DFT results

The (11-20) surface of MgCdS2 [P3m1] (6.2 Å film) was studied in DFT-PBE, where its calculated Eg^dir equals 2.544 eV.
Within HSE06@PBE, BNbO₄ [I4₁/amd, #141] is found to have a calculated Eg^dir of 4.755 eV.
The (101̄0) facet of ordered Mg₀.₅Zn₀.₅O [R3̄m, #166] (slab thickness = 5.3 Å) was studied in HSE06@PBE, where its calculated Eg^dir equals 2.666 eV. When Mg0.5Zn0.5O (alloy, P63mc) is measured, the band gap is 4.5 eV (film).
A 2D sheet of BiSb₃Se₃Te₃ [Pm, #6] (3L) was studied in r2SCAN+D3(BJ), where its calculated Eg^dir equals 0.182 eV.
Within DFT-PBEsol, the (100) surface of LiGaSSe [Pmn21] (7.8 Å film) is found to have a calculated Eg^dir of 2.282 eV.
The (010) facet of ordered Na₀.₅Li₀.₅AlO₂ [C2/m, #12] (slab thickness = 7.1 Å) was studied in PBE+D2, where its calculated Eg^dir equals 3.123 eV.
Within DFT-PBEsol, the (112̄0) facet of Al₂NP [R3m, #160] (slab thickness = 5.2 Å) is found to have a calculated Eg^dir of 0.712 eV.
aluminum arsenide was studied in PBE+D4, where its calculated Eg^dir equals 1.750 eV. In the lab, AlAs (F-43m) shows a smallest direct gap of 3.02 eV (300 K).
Within rev-vdW-DF2, boron oxide [R3̄c, #167] is found to have a calculated Eg^dir of 5.002 eV.
The (100) facet of ordered Ga₀.₅Al₀.₅N [Pmn2₁, #31] (slab thickness = 9.5 Å) was studied in HSE06@PBE, where its calculated Eg^dir equals 3.569 eV.
Within HSEsol, a 2D sheet of BiSbSe₃ [R3m, #160] (thickness 1 layer) is found to have a calculated Eg^dir of 1.452 eV.
The (001) facet of CuSrO₂ [Cmcm, #63] (slab thickness = 4.0 Å) was studied in DFT-PBE, where its calculated Eg^dir equals 0.511 eV. As measured, CuSrO2 (Cmcm) has an optical gap of 1.42 eV (roughly, for light polarised along the Cu–O chains, at 300 K, by optical absorption and photoreflectance, on a single crystal).